Computed values

## PtGeSi (space group P-62m)
vdW-DF3-opt1 results
average volume per atom: 16 Å3/atom

## Pt5Ge (space group P-1)
vdW-DF3-opt2 results
average volume per atom: 15 Å3/atom

## LaAuZn2Sn (space group I4mm)
SevenNet-l3i5 (machine-learned potential) results
formation energy: -0.5 eV atom⁻¹

## SrH2CaO2BrCl (space group Cm)
evGW0@r2SCAN results
calculated bandgap energy: 7.6 eV

## RuAl2 (space group Fddd), at 3 GPa
HSE results
remark: without LO-TO splitting
highest optical phonon frequency at Γ: 489 1/cm

## ordered In0.5Ga0.25Al0.25Sb0.5As0.25P0.25 (space group Cm)
GGA-PBEsol results
formation energy: -0.2 eV atom⁻¹

## ZnInAsS (space group R3m)
GGA-PBEsol results
C44: 23.90 GPa
polycrystalline Poisson's ratio ν (Hill average): 0.308
longitudinal wave speed cL in a polycrystal: 4.405 km s⁻¹
polycrystalline transverse sound velocity: 2.318 km s⁻¹
Debye temperature (elastic): 267.9 K

## Lu2Zn2AsSbO2 (space group P4mm)
r²SCAN results
remark: doubtful
c-axis lattice thermal conductivity at 300 K: 1.419 W/(m K)

## SiO2 (silicon(IV) oxide) (space group Ibam), biaxial ε∥ = -1.2%, (010) plane
HSE results
calculated bandgap energy: 7.7 eV
expt.: unstrained SiO2 (phase not stated): band gap 9.2 eV

## SrMnGe (space group P4/nmm), +2% [001] uniaxial strain, lateral dimensions fixed
GGA-PBEsol results
remark: without LO-TO splitting
highest optical phonon frequency at Γ: 279 1/cm

## Mn2CoGa (space group F-43m)
SevenNet-l3i5 (machine-learned potential) results
average volume per atom: 12 Å3/atom

## Cu2SnCl6 (space group R3)
RS-DDH results
calculated minimum vertical band gap: 2.634 eV

## Zr3Ti6CN2 (space group C2/m), +2.4% biaxial strain in the (001) plane
GGA-PBEsol results
remark: without LO-TO splitting
highest optical phonon frequency at Γ: 655 1/cm

## KAgC2 (space group P4/mmm), -0.75% biaxial strain in the (110) plane
GGA-PBEsol results
calculated minimum vertical band gap: 2.427 eV

## Sc3HfZn4 (space group P4/mmm)
r²SCAN results
unit-cell parameter a: 3.306 Å
lattice parameter c: 13.35 Å
D_calc: 6.545 g/cm³
mean nearest-neighbour distance: 2.865 Å

## La3GdY4Bi4 (space group C2/m)
SevenNet-0 (machine-learned potential) results
polycrystalline transverse sound velocity: 1.565 km s⁻¹
Debye temperature (elastic): 166.5 K

## Hf2CuNi3Al2 (space group P-4m2)
PET-OMat-S (machine-learned potential) results
C44: 49.30 GPa
polycrystalline Poisson's ratio ν (Hill average): 0.372
longitudinal wave speed cL in a polycrystal: 4.696 km s⁻¹
polycrystalline transverse sound velocity: 2.118 km s⁻¹
Debye temperature (elastic): 293.6 K

## Zr4C3O (space group Pm-3m)
HSE results
bulk modulus B0: 242 GPa

## Nb8Hf (space group I4/mmm), on the lattice of Nb8V
HSE results
calculated bandgap energy: 0.0 eV

## CuAlSTe (space group Cc)
CAM-B3LYP+SOC results
calculated minimum vertical band gap: 5.139 eV

## BeZn3S4 (space group P-43m)
PET-OMat-S (machine-learned potential) results
average volume per atom: 19 Å3/atom

## Cu2B2STe3 (space group C2)
r²SCAN results
harmonic mean of the directional hole effective masses: 0.234 m0
maximum zone-centre vibrational frequency of the computational cell: 580.9 1/cm

## BaZn2P2 (space group Fmmm)
MACE-MPA-0 (machine-learned potential) results
remark: doubtful: it relaxed to a cell whose proportions differ from the given one's by over 8%
average volume per atom: 21 Å3/atom
expt.: BaZn2P2 (I4/mmm): volume 21.37 Å³/atom (diffraction)

## CaZn2AlSi (space group Imm2)
r²SCAN results
average volume per atom: 18 Å3/atom

## AsP3Te6 (space group Cm)
rVV10 results
formation energy: 0.1 eV atom⁻¹

## InGa5Bi6 (space group P3m1)
GGA-PBEsol results
wavenumber of the lowest-lying optical phonon at the Brillouin zone centre (negative if imaginary): 17.68 1/cm

## B2 MnPd (space group Pm-3m), biaxial ε∥ = +1%, (110) plane
PET-OMat-S (machine-learned potential) results
remark: not the ground state; without LO-TO splitting
highest optical phonon frequency at Γ: 196 1/cm

## CsMg4PAs2 (space group P4/mmm), at 3 GPa
DFT-LDA results
calculated minimum vertical band gap: 0.819 eV

## Nb5Pd (space group Cmmm), biaxial ε∥ = -2%, (010) plane
GGA-PBEsol results
wavenumber of the lowest-lying optical phonon at the Brillouin zone centre (negative if imaginary): 115.8 1/cm

## Ti2MoZr6N3 (space group C2/m), -1% uniaxial strain along [010]
HSE results
average volume per atom: 17 Å3/atom

## CaRh2GeP (space group I4mm)
GGA-PBEsol results
bulk modulus B0: 129 GPa

## SrRuCdH6 (space group Cm)
r²SCAN results
remark: doubtful
effective mass of electrons: 0.84 m0